rhombohedral CoRuMo4 (R-3m), 6 GPa by PBEsol -> lattice constant a 3.628 Å, lattice constant c 24.45 Å, density 9.723 g/cm³, mean distance to the nearest neighbour 2.448 Å, shortest distance from Mo to its first shell of neighbours 2.396 Å, longest distance from Mo to its first shell of neighbours 3.130 Å
CuInSe2, sheet by PBE -> ionization potential 5.24 eV
monoclinic WSTe (Pm) by rev-vdW-DF2 -> mean distance from the W site to its first shell of neighbours 2.545 Å
beta-lithium phosphate (Pmn2_1) by PBEsol -> volume 9.6 Å³ per atom [observed: volume = 9.72 Å³/atom (diffraction)]
orthorhombic LaSbN2Br2 (Pmm2) by PBE+D3(BJ) -> volume 23.8 Å³ per atom
monoclinic ordered Na0.5Li0.5O2 (P2/m) by SevenNet-l3i5 (machine-learned potential) -> energy of formation -0.86 eV per atom
orthorhombic V2CrNa2O8 (Pba2) by PBE+U -> net moment 0.15 μB per atom
orthorhombic TaTiSiGe (Pmmm), -4.5% (001) biaxial strain by vdW-DF-cx (remark: doubtful: the average over energy may be far from the value at the Fermi level itself, and can even change the other way) -> density of states within about 0.2 eV of the Fermi level 0.515 states/eV per atom
trigonal NbSiC2 (P3m1), P3m1 configuration, 25% heteroatomic pairs by LDA -> density of states within about 0.4 eV of the Fermi level 0.299 states/eV per atom
rhombohedral ZnScInO4 (R3m) by MACE-MPA-0 (machine-learned potential) -> lowest optical phonon at the zone centre (negative if imaginary) 77.65 cm⁻¹
WMoTe4, sheet, +0.8% biaxial strain in its plane by PW91 (remark: doubtful: the k-points may have missed a band edge, or a crossing of bands) -> ionization potential 4.90 eV
CdI2-type tin diselenide, (0001) plane strained biaxially by +2%, remaining dimensions unchanged by GW (G0W0 from PBE) -> calculated smallest direct gap 0.928 eV [observed: unstrained SnSe2 (CdI2 type (C6), P-3m1): smallest direct gap = 1.62 eV (direct transition, optical absorption)]
PbTiO2S (P4mm) by SevenNet-l3i5 (machine-learned potential) -> volume 17.2 Å³ per atom
Li3Ga2FeS6, sheet by PBEsol (remark: not the ground state) -> mean in-plane Young's modulus of the sheet 36.76 N/m, largest spin moment on one atom 3.367 μB
orthorhombic AuAsF4 (Cmmm) by PBE -> mean electron mass 0.71 electron masses
tetragonal CoCuYBaO5 (P4mm), uniaxial [100] strain of +2% by PBEsol -> lattice constant c 7.394 Å, density 6.563 g/cm³, mean distance to the nearest neighbour 2.040 Å, shortest distance from Cu to its first shell of neighbours 1.906 Å, longest distance from Cu to its first shell of neighbours 1.958 Å, mean transverse strain -0.649 %
PtPdNi2Si4 (Pm) by r2SCAN -> density of states within about 0.2 eV of the Fermi level 0.245 states/eV per atom
LaYAl2O6 (P4/mmm) by MS2 (remark: doubtful: it includes the strain energy of another functional's geometry) -> energy of formation -3.50 eV per atom
trigonal Ga3In3As4Sb2 (P3m1) by PET-OMat-S (machine-learned potential) -> energy of formation -0.18 eV per atom
hexagonal ordered AlSe0.5S0.5 (P-6m2), cell parameters taken from Ga2SeS by PBE+D3(BJ) -> hole mass (harmonic mean over directions) 0.460 m_e
trigonal Zn3CdMg2O6 (P3m1), +2.4% (11-20) biaxial strain by PBEsol -> strain normal to the (11-20) plane -1.802 %
LaCo2BP (Cmcm) by PBE -> energy of formation -0.55 eV per atom
rhombohedral ordered Hf0.4Ti0.6N (R-3m), (0001) plane strained biaxially by +2%, remaining dimensions unchanged by PBE -> calculated band gap 0.00 eV
monoclinic NbTaCN (Cm), Cm configuration, 62% heteroatomic pairs by r2SCAN -> density of states within about 0.4 eV of the Fermi level 0.488 states/eV per atom
orthorhombic NiNbSi2 (Pmm2) by PET-OMat-S (machine-learned potential) -> energy of formation -0.33 eV per atom
ZnSnS2, 2D sheet by PBE0@PBE -> calculated smallest direct gap 3.557 eV
monoclinic ordered GeS1.25Se0.75 (Cm) by SevenNet-0 (machine-learned potential) (remark: without LO-TO splitting) -> top optical phonon 318 cm⁻¹
AlGaP2S8 (C2) by r2SCAN -> volume 22.7 Å³ per atom
monoclinic Al2Ga2GeO8 (C2/m), uniaxial [010] strain of -0.5% by r2SCAN+rVV10 -> calculated band gap 3.66 eV
orthorhombic Ti2ZrHfO8 (Pmm2), uniaxial [001] strain of +2.4% by PBEsol (remark: without LO-TO splitting) -> top optical phonon 690 cm⁻¹
orthorhombic Zr2PbBaO6 (Pmm2), -1.5% (001) biaxial strain by vdW-DF (remark: doubtful) -> hole mass (harmonic mean over directions) 1.676 m_e
Ca3Hg2 (P4/mbm), -0.75% biaxial strain in the (110) plane by PBE -> lattice constant a 8.544 Å, lattice constant c 4.199 Å, density 5.649 g/cm³, mean distance to the nearest neighbour 3.239 Å, shortest distance from Hg to its first shell of neighbours 3.213 Å, longest distance from Hg to its first shell of neighbours 3.427 Å [observed: unstrained Ca3Hg2 (U3Si2 type, P4/mbm): a = 8.476, c = 4.197 Å]